La2AsI2 [P-3m1, No. 164] by r2SCAN+rVV10 -> volume 36.4 Å³ per atom
KBaSb2O6 [Fm-3m] by r2SCAN -> magnetic moment per atom 0.00 μB/atom
BaPbTi2O6 [Amm2, No. 38] by r2SCAN -> r2SCAN high-frequency relative permittivity 5.84
Na3TbCd2Pb2 [Fmm2, No. 42] by r2SCAN -> ΔHf -0.29 eV per atom
Tl2PtTiSe4 [I4/mcm] by r2SCAN+rVV10 -> maximum eigenvalue of the hole effective-mass tensor 0.896 m_e, energy separation between the highest and second-highest valence bands at the VBM k-point 0.74 eV, heavier-carrier mean m* 0.64 m_e, e–h directional contrast 2.1
ScSiH [Cmcm] by r2SCAN -> volume 12.5 Å³ per atom
Cd(NO3)Br [P21, No. 4] by r2SCAN+rVV10 -> ρ 4.41 g/cm³, cohesion energy 3.39 eV per atom
TlAgTe [Pnma] by r2SCAN+rVV10 -> static relative permittivity 38.2
KCu2S2 [Pnnm, No. 58] by rev-vdW-DF2 -> ΔHf -0.60 eV per atom
SrGa2Se4 [Cccm, No. 66] by r2SCAN -> highest Γ-point phonon frequency without LO–TO splitting 292 cm-1, frequency ω of the phonon with the highest infrared intensity 213 cm-1, strength of the most intense infrared absorption line normalised to the summed strength of all lines 36 %, IIR of the most intense line 505 km/mol per formula unit, volume-normalised total infrared band strength 7.36 km/mol per Å³
Nb6PdPt [Pm-3] by r2SCAN+rVV10 -> average 700–1350 nm optical absorption per particle volume for a small spherical nanoparticle in water 2.7 μm² per μm³, average 400–700 nm optical absorption per particle volume for a small spherical nanoparticle in water 9.4 μm² per μm³
KPd2In [Pnma, No. 62], spin-paired calculation by r2SCAN -> ρ 6.48 g/cm³, cohesion energy 3.13 eV per atom, D(EF) 0.197 per eV per atom
K2UZrO6 [Fm-3m, No. 225] by r2SCAN (remark: without LO-TO splitting) -> highest Γ-point phonon frequency 838 cm-1
Os2AlSi [Fm-3m, No. 225] by PBEsol -> ΔHf -0.41 eV per atom
BaMgSi [P4/nmm, No. 129] by r2SCAN+rVV10 -> magnetic moment per atom 0.00 μB/atom
ScAlB4 [P6/mmm, No. 191], pH: 7 by a Pourbaix diagram (r2SCAN, with tabulated energies of ions and oxides) -> energy above the Pourbaix hull at pH = 7 and E = 1.23 V 6.94 eV per atom, fraction of atoms, not counting oxygen and hydrogen, that pass into solution or the gas phase at pH 7 and a potential of 1.23 V 67 %, volume ratio of oxygen-containing solid products to the parent phase at pH 7 and 1.23 V 1.4